Compound	Symmetry	System	Theory	Remark	Result	expt.
zinc-blende SiGe	F-43m	at 4.5 GPa	PBEsol on HSE06 bands with spin–orbit coupling	-	spherically averaged electron mobility μ$_n$ (300 K) 999.1 cm2/V·s; 300 K hole mobility μ$_p$, avg. over crystal directions 1502 cm2/V·s	-
ordered Sc$_{0.5}$In$_{0.5}$N	P4/nmm	-1.5% biaxial strain in the (001) plane	PBEsol on HSE06 bands with spin–orbit coupling	doubtful	spherically averaged electron mobility μ$_n$ (300 K) 262.0 cm2/V·s; electron mobility at room temperature averaged over directions in the strained plane 393.0 cm2/V·s; 300 K hole mobility μ$_p$, avg. over crystal directions 113.4 cm2/V·s; μ$_p$ (∥ strained plane, avg., 300 K) 170.0 cm2/V·s	-
GaS	R-3m	-	PBEsol on HSE06 bands with spin–orbit coupling	doubtful: differences from other cells or methods may come from unequal k-meshes, smearings or other settings	spherically averaged electron mobility μ$_n$ (300 K) 80.37 cm2/V·s; μ$_n$ (⊥ c, T = 300 K) 71.19 cm2/V·s; μ$_e$ along c at room temperature 98.72 cm2/V·s; 300 K hole mobility μ$_p$, avg. over crystal directions 77.45 cm2/V·s; basal-plane hole mobility at room temperature 23.09 cm2/V·s; μ$_h$,c (300 K) 186.2 cm2/V·s	GaS (P63/mmc): electron mobility 25 cm²/(V s) (single crystal, 298 K, Hall mobility, n-type, under illumination, photo-Hall effect), electron mobility 12 cm²/(V s) (Hall mobility), hole mobility 80 cm²/(V s) (295 K), hole mobility 80 cm²/(V s)
YScN$_2$	Pmmn	+0.75% biaxial strain in the (001) plane	PBEsol on HSE06 bands with spin–orbit coupling	-	spherically averaged electron mobility μ$_n$ (300 K) 471.4 cm2/V·s; electron mobility at room temperature averaged over directions in the strained plane 468.1 cm2/V·s; μ$_e$,⊥(300 K) along the strain-plane normal 478.0 cm2/V·s; 300 K hole mobility μ$_p$, avg. over crystal directions 205.0 cm2/V·s; μ$_p$ (∥ strained plane, avg., 300 K) 169.8 cm2/V·s; μ$_h$,⊥ (⊥ to strained plane, T = 300 K) 275.2 cm2/V·s	-
ordered Mg$_{0.25}$Cd$_{0.25}$Zn$_{0.5}$O	I-4m2	-	PBEsol on HSE06 bands with spin–orbit coupling	-	spherically averaged electron mobility μ$_n$ (300 K) 199.6 cm2/V·s; μ$_n$ (⊥ c, T = 300 K) 199.6 cm2/V·s; μ$_e$ along c at room temperature 199.7 cm2/V·s; electron mobility at room temperature averaged over directions in the strained plane 199.6 cm2/V·s; μ$_e$,⊥(300 K) along the strain-plane normal 199.7 cm2/V·s	-
alpha-SnS	Pnma	-0.75% biaxial strain in the (001) plane	PBEsol on HSE06 bands with spin–orbit coupling	-	spherically averaged electron mobility μ$_n$ (300 K) 198.5 cm2/V·s; electron mobility at room temperature averaged over directions in the strained plane 194.8 cm2/V·s; μ$_e$,⊥(300 K) along the strain-plane normal 206.0 cm2/V·s; μ$_p$ (∥ strained plane, avg., 300 K) 25.45 cm2/V·s	SnS (Pnma): electron mobility 92 cm²/(V s) (single crystal, 1.7e+18 carriers per cm³, 298 K, n-type, S-deficient SnS1-x (Sn:S about 1:0.96)), hole mobility 90 cm²/(V s) (single crystal, 1e+18 carriers per cm³, 300 K, p-type)
Ga2AlP2As	I-4m2	-	PBEsol on HSE06 bands with spin–orbit coupling	-	spherically averaged electron mobility μ$_n$ (300 K) 315.8 cm2/V·s; μ$_n$ (⊥ c, T = 300 K) 284.1 cm2/V·s; μ$_e$ along c at room temperature 379.1 cm2/V·s; electron mobility at room temperature averaged over directions in the strained plane 284.1 cm2/V·s; μ$_e$,⊥(300 K) along the strain-plane normal 379.1 cm2/V·s; 300 K hole mobility μ$_p$, avg. over crystal directions 294.6 cm2/V·s	-
AlB$_2$P$_2$As	I-4m2	-	PBEsol on HSE06 bands with spin–orbit coupling	-	spherically averaged electron mobility μ$_n$ (300 K) 541.7 cm2/V·s; μ$_n$ (⊥ c, T = 300 K) 476.5 cm2/V·s; μ$_e$ along c at room temperature 672.2 cm2/V·s; electron mobility at room temperature averaged over directions in the strained plane 476.5 cm2/V·s; μ$_e$,⊥(300 K) along the strain-plane normal 672.2 cm2/V·s	-
Al4P3Sb	Amm2	+1% uniaxial strain along [100]	PBEsol on HSE06 bands with spin–orbit coupling	-	spherically averaged electron mobility μ$_n$ (300 K) 583.5 cm2/V·s; electron mobility μ$_e$ in the loading direction at room temperature 464.9 cm2/V·s; average electron mobility perpendicular to the stress at room temperature 642.8 cm2/V·s; 300 K hole mobility μ$_p$, avg. over crystal directions 317.9 cm2/V·s; μ$_p$ (∥ stress, 300 K) 662.5 cm2/V·s; average μ$_h$ normal to the stress axis at room temperature 145.7 cm2/V·s	-
zinc-blende BeS	F-43m	-2% uniaxial strain along [001]	PBEsol on HSE06 bands with spin–orbit coupling	-	spherically averaged electron mobility μ$_n$ (300 K) 624.6 cm2/V·s; electron mobility μ$_e$ in the loading direction at room temperature 307.9 cm2/V·s; average electron mobility perpendicular to the stress at room temperature 782.9 cm2/V·s; 300 K hole mobility μ$_p$, avg. over crystal directions 224.9 cm2/V·s; μ$_p$ (∥ stress, 300 K) 232.2 cm2/V·s; average μ$_h$ normal to the stress axis at room temperature 221.2 cm2/V·s	-
InAlS3	R3m	+2.25% biaxial strain in the (0001) plane	PBEsol on HSE06 bands with spin–orbit coupling	-	spherically averaged electron mobility μ$_n$ (300 K) 200.9 cm2/V·s; electron mobility at room temperature averaged over directions in the strained plane 222.1 cm2/V·s; μ$_e$,⊥(300 K) along the strain-plane normal 158.5 cm2/V·s	-
ordered AlP$_{0.5}$As$_{0.5}$	P-4m2	at 2 GPa	PBEsol on HSE06 bands with spin–orbit coupling	-	spherically averaged electron mobility μ$_n$ (300 K) 745.1 cm2/V·s; μ$_n$ (⊥ c, T = 300 K) 622.3 cm2/V·s; μ$_e$ along c at room temperature 990.6 cm2/V·s; 300 K hole mobility μ$_p$, avg. over crystal directions 171.2 cm2/V·s; basal-plane hole mobility at room temperature 179.0 cm2/V·s	-
wurtzite InN	P6$_3$mc	-1.5% biaxial strain in the (10-10) plane	PBEsol on HSE06 bands with spin–orbit coupling	-	spherically averaged electron mobility μ$_n$ (300 K) 4861 cm2/V·s; electron mobility at room temperature averaged over directions in the strained plane 4740 cm2/V·s; μ$_e$,⊥(300 K) along the strain-plane normal 5104 cm2/V·s; 300 K hole mobility μ$_p$, avg. over crystal directions 83.50 cm2/V·s; μ$_p$ (∥ strained plane, avg., 300 K) 101.2 cm2/V·s; μ$_h$,⊥ (⊥ to strained plane, T = 300 K) 48.03 cm2/V·s	unstrained InN (wurtzite, P63mc): electron mobility 3200 cm²/(V s), hole mobility 30 cm²/(V s) (300 K)
wurtzite AlN	P63mc	+1% uniaxial strain along [0001]	PBEsol on HSE06 bands with spin–orbit coupling	-	spherically averaged electron mobility μ$_n$ (300 K) 937.7 cm2/V·s; electron mobility μ$_e$ in the loading direction at room temperature 715.0 cm2/V·s; average electron mobility perpendicular to the stress at room temperature 1049 cm2/V·s; 300 K hole mobility μ$_p$, avg. over crystal directions 61.13 cm2/V·s; μ$_p$ (∥ stress, 300 K) 139.1 cm2/V·s; average μ$_h$ normal to the stress axis at room temperature 22.17 cm2/V·s	unstrained AlN (P63mc): electron mobility 426 cm²/(V s); unstrained AlN (wurtzite, P63mc): hole mobility 14 cm²/(V s) (highest value)
Li$_2$CaSe$_2$	P-3m1	-	PBEsol on HSE06 bands with spin–orbit coupling	-	spherically averaged electron mobility μ$_n$ (300 K) 27.29 cm2/V·s; μ$_n$ (⊥ c, T = 300 K) 34.09 cm2/V·s; μ$_e$ along c at room temperature 13.69 cm2/V·s; 300 K hole mobility μ$_p$, avg. over crystal directions 29.92 cm2/V·s; basal-plane hole mobility at room temperature 32.15 cm2/V·s; μ$_h$,c (300 K) 25.47 cm2/V·s	-
MgZnO2	P4/nmm	at 8 GPa	PBEsol on HSE06 bands with spin–orbit coupling	-	spherically averaged electron mobility μ$_n$ (300 K) 286.2 cm2/V·s; μ$_n$ (⊥ c, T = 300 K) 294.5 cm2/V·s; μ$_e$ along c at room temperature 269.6 cm2/V·s	-